First-principles data

Compound	Symmetry	System	Method	Remark	Result	experiment
Sr2CuCoO6	P4/mmm	+2% uniaxial strain along [100]	DFT (PBEsol)	-	density of states within about 0.2 eV of the Fermi energy 0.633 states/eV per atom; degree of spin polarisation around E_F -61.66 %; highest spin magnetic moment among all atomic sites 1.857 μB; E_strain 1.720 meV per atom; uniaxial normal stress (compression negative) 2.779 GPa	-
Au1 Ga1 H4	Cmmm, no. 65	-	PBE+D3(BJ)	-	density of states within about 0.2 eV of the Fermi energy 0.029 states/eV per atom	-
Cu1 Ir1	C2/m, no. 12	-	DFT (PBEsol)	-	density of states within about 0.2 eV of the Fermi energy 1.276 states/eV per atom	-
C2 Ge2 Si3 Sn1	P3m1, no. 156	-	DFT (LDA)	-	density of states within about 0.2 eV of the Fermi energy 0.226 states/eV per atom	-
CaMnFeP2	I-4m2	+2% biaxial strain in the (001) plane	DFT (r2SCAN)	-	density of states within about 0.2 eV of the Fermi energy 0.761 states/eV per atom	-
N4 Nb1 Ta1 Zr2	P2/m, no. 10	at 8 GPa	DFT (PBE)	-	density of states within about 0.2 eV of the Fermi energy 0.354 states/eV per atom	-
TaVN2	P3m1	-	DFT (PBEsol)	-	density of states within about 0.2 eV of the Fermi energy 0.414 states/eV per atom; average v_F 2.634 10⁵ m/s	-
Nb2 O3 Se1	P3m1, no. 156	-	DFT (LDA)	-	density of states within about 0.2 eV of the Fermi energy 1.012 states/eV per atom	-
Cu1 O2 Pb1	-	two-dimensional crystal	DFT (LDA)	-	density of states within about 0.2 eV of the Fermi energy 0.219 states/eV per atom	-
Co3 Pt1 Si4	Amm2, no. 38	-	DFT (r2SCAN)	-	density of states within about 0.2 eV of the Fermi energy 0.302 states/eV per atom; degree of spin polarisation around E_F -44.83 %; highest spin magnetic moment among all atomic sites 0.802 μB	-
Al2 Ru1	P-3m1, no. 164	on the lattice of Al2Cu	DFT (PBE)	-	density of states within about 0.2 eV of the Fermi energy 0.607 states/eV per atom	-
PbSiAs2	R3m	-	DFT (PBEsol)	-	density of states within about 0.2 eV of the Fermi energy 0.453 states/eV per atom; average v_F 6.611 10⁵ m/s	-
Li2 Pb1 Sn1	P4/mmm, no. 123	-	rVV10	doubtful: the k-mesh, or the interpolation on it, may be too coarse	density of states within about 0.2 eV of the Fermi energy 0.405 states/eV per atom; average v_F 9.868 10⁵ m/s	-
C2 Hf1 N2 Ti3	Pmm2, no. 25	-	DFT (PBE)	-	density of states within about 0.2 eV of the Fermi energy 0.273 states/eV per atom	-
tetrataenite (NiFe)	-	+3% uniaxial strain along [001], other dimensions held	DFT (LDA)	-	density of states within about 0.2 eV of the Fermi energy 0.737 states/eV per atom; average v_F 3.973 10⁵ m/s; degree of spin polarisation around E_F -14.15 %; highest spin magnetic moment among all atomic sites 2.322 μB; E_strain 9.328 meV per atom; uniaxial normal stress (compression negative) 10.37 GPa	unstrained NiFe (alloy, Fm-3m): ordered moment 2.6 μB (for Fe, neutron diffuse scattering)
Pt4GeSi	P-6m2	-	DFT (PBE)	-	density of states within about 0.2 eV of the Fermi energy 0.451 states/eV per atom	-
ZnNSe3	C2/m	at 3 GPa	PBE+D3(BJ)	-	density of states within about 0.2 eV of the Fermi energy 0.244 states/eV per atom	-
α-AuO2F6	-	-	r²SCAN+D3(BJ)	doubtful: the average over energy may be far from the value at the Fermi level itself, and can even change the other way	density of states within about 0.2 eV of the Fermi energy 0.703 states/eV per atom	-
Au4MnO4	I-42m	+1.5% uniaxial strain along [001]	DFT (PBE)	-	density of states within about 0.2 eV of the Fermi energy 0.400 states/eV per atom; degree of spin polarisation around E_F 62.38 %; highest spin magnetic moment among all atomic sites 0.645 μB; E_strain 0.509 meV per atom; uniaxial normal stress (compression negative) 0.843 GPa	-
rock salt titanium nitride	Fm-3m, no. 225	+1% uniaxial strain along [001], other dimensions held	DFT (LDA)	-	density of states within about 0.2 eV of the Fermi energy 0.402 states/eV per atom; average v_F 7.279 10⁵ m/s; E_strain 1.735 meV per atom; uniaxial normal stress (compression negative) 6.226 GPa	-
Hf1 N2 Ti1	P-6m2, no. 187	-	PW91	-	density of states within about 0.2 eV of the Fermi energy 0.271 states/eV per atom	-
Sn3Bi2	Pn-3m	-	DFT (PBE)	doubtful	density of states within about 0.2 eV of the Fermi energy 0.358 states/eV per atom	-
As1 B4 N2 P1	P1, no. 1	-1% uniaxial strain along [001]	GFN1-xTB (tight binding)	-	density of states within about 0.2 eV of the Fermi energy 0.205 states/eV per atom; E_strain 0.489 meV per atom; uniaxial normal stress (compression negative) -1.680 GPa	-
C15 HfZn2	-	-	DFT (PBEsol)	-	density of states within about 0.2 eV of the Fermi energy 1.126 states/eV per atom	-